Computed values

At the r2SCAN+rVV10 level, TaSn2S4Se2 (space group C2/m) shows a computed E_g of 0.00 eV. According to r2SCAN, LaBi2O4Cl (space group P4/mmm, tetragonal) (on the lattice of TmBi2O4Cl) has a computed E_g of 1.79 eV. In the lab, unstrained LaBi2O4Cl (P21/c) shows a band gap of 2.79 eV (powder, optical absorption edge). At the HSE06 level, In7N3Sb2As2 (space group P1) (at 1 GPa) shows a computed E_g of 0.00 eV. At the HSE06 level, Al8N4P2SbAs (space group Cm) shows a computed E_g of 0.00 eV. According to HSE06, Zr4V4SiGe3 (space group Pm, monoclinic) has a computed E_g of 0.00 eV. At the r2SCAN level, V4Pt3Co (space group P4/mmm, tetragonal) shows a computed E_g of 0.00 eV. According to TM, C10H24P2O4 (space group C2/m, monoclinic) (-1% uniaxial strain along [001]) has a computed E_g of 3.40 eV. According to HSE06+D3, C6H4BBrO2 (space group C2/c, monoclinic) has a computed E_g of 4.78 eV. According to DD-RSH-CAM, C6H2B2Cl2O4 (space group P-1, triclinic) (at 4 GPa) has a computed E_g of 5.53 eV. At the LDA level, La2Cu2O5 (space group Pbam, orthorhombic) shows a computed E_g of 0.00 eV. According to HSE06, beta-W-type Nb3In (-2% biaxial strain in the (001) plane) has a computed E_g of 0.00 eV. In the lab, unstrained Nb3In (Pm-3n) shows a band gap of 0 eV (a metal, no gap). At the SCAN0 level, CO2 (space group Pa-3, cubic) shows a computed E_g of 9.79 eV. At the HSE06@PBE level, Tl3AsS3 (space group R3m) (-0.8% biaxial strain in the (0001) plane) shows a computed E_g of 1.27 eV. At the HSE06 level, Pt5Ni2 (space group I4/mmm, tetragonal) (+0.5% uniaxial strain along [110]) shows a computed E_g of 0.00 eV. According to r2SCAN0, Sb2Se3 (space group P-3m1, trigonal) has a computed E_g of 1.10 eV. When Sb2Se3 (Pnma) is measured, the band gap is 1.2 eV (300 K). According to r2SCAN+rVV10, Sr2Au4AgSn3 (space group P-4m2) has a computed E_g of 0.00 eV.